DFT results

[PBEsol] ZrHf₂NbN₄ in #65, +1.2% uniaxial deformation along [010]: volume = 11.3 A^3/atom
[rev-vdW-DF2] WMo3Se2Te6 in P3m1, -1.5% uniaxial strain along [1-100]: volume = 23.9 A^3/atom
[SCAN] TaVC₂ in #123: volume = 10.1 A^3/atom
[PET-OMat-S (machine-learned potential)] CaIrO3 in Cmcm: volume = 11.6 A^3/atom; vs experiment: volume = 11.31 Å³/atom (205 K, diffraction)
[rigid-ion Morse (force field)] ordered Mg₀.₅Zn₀.₅O in #123, +1.5% uniaxial deformation along [110]: volume = 9.4 A^3/atom
[PBEsol] ScGa₂AlN₄ in #111, at 16 GPa: volume = 11.0 A^3/atom
[MACE-MPA-0 (machine-learned potential)] ordered CdS₀.₁₂₅Se₀.₈₇₅ in #6: volume = 29.8 A^3/atom
[PET-OMat-S (machine-learned potential)] Li2Be2CTe in P4mm (remark: doubtful: it relaxed to a cell whose proportions differ from the given one's by over 8%): volume = 12.8 A^3/atom
[SevenNet-l3i5 (machine-learned potential)] NbHf₃O₈ in #21: volume = 14.1 A^3/atom
[GFN1-xTB (tight binding)] Sn3Si5Ge8 in Cm, Cm order with 46% unlike pairs: volume = 24.7 A^3/atom
[LAK] Ti₂CN in #123, at 6 GPa: volume = 9.9 A^3/atom
[LDA] anatase TiO2 in I41/amd, -1% biaxial strain in the (001) plane: volume = 11.1 A^3/atom; vs experiment: unstrained TiO2 (I41/amd): volume = 11.35 Å³/atom (298 K, diffraction)
[PBE+D3(BJ)] SnPtSe₄ in #164: volume = 22.5 A^3/atom
[rigid-ion Morse (force field)] reidite (SiZrO4) in I41/a, at 3 GPa: volume = 9.8 A^3/atom; vs experiment: SiZrO4 (I41/a) at ambient pressure: volume = 9.81 Å³/atom (diffraction)
[PBE] ordered Sn₀.₅Ge₀.₅O₂ in #31, -1.6% equibiaxial strain in (001): volume = 11.0 A^3/atom
[vdW-DF-cx] germanium(IV) sulfide (GeS₂) in #205: volume = 18.4 A^3/atom; vs experiment: GeS2 (I-42d): volume = 22.88 Å³/atom (diffraction)
[PET-OMat-S (machine-learned potential)] Mg2Pb in Fm-3m: volume = 27.5 A^3/atom; vs experiment: volume = 26.38 Å³/atom (293 K, diffraction)
[rev-vdW-DF2] W₃O₅Se₄ in #38: volume = 22.4 A^3/atom
[PET-MAD-S 1.6 (machine-learned potential)] W₂MoN₃ in #156: volume = 11.8 A^3/atom
[PBE] SrPbRu₂O₆ in #121, +0.5% equibiaxial strain in (001): volume = 12.6 A^3/atom
[PBEsol] sphalerite (zinc sulphide): volume = 19.2 A^3/atom; vs experiment: volume = 19.09 Å³/atom (diffraction)
[PET-OMat-S+D3(BJ) (machine-learned potential)] Cd₂AsBr in #160: volume = 30.9 A^3/atom
[MACE-MPA-0 (machine-learned potential)] CsCl-type CuZr, +0.8% uniaxial deformation along [110]: volume = 17.5 A^3/atom
[PET-OMat-S (machine-learned potential)] Pt5Rh3 in I4/mmm, +1% biaxial strain in the (001) plane: volume = 15.1 A^3/atom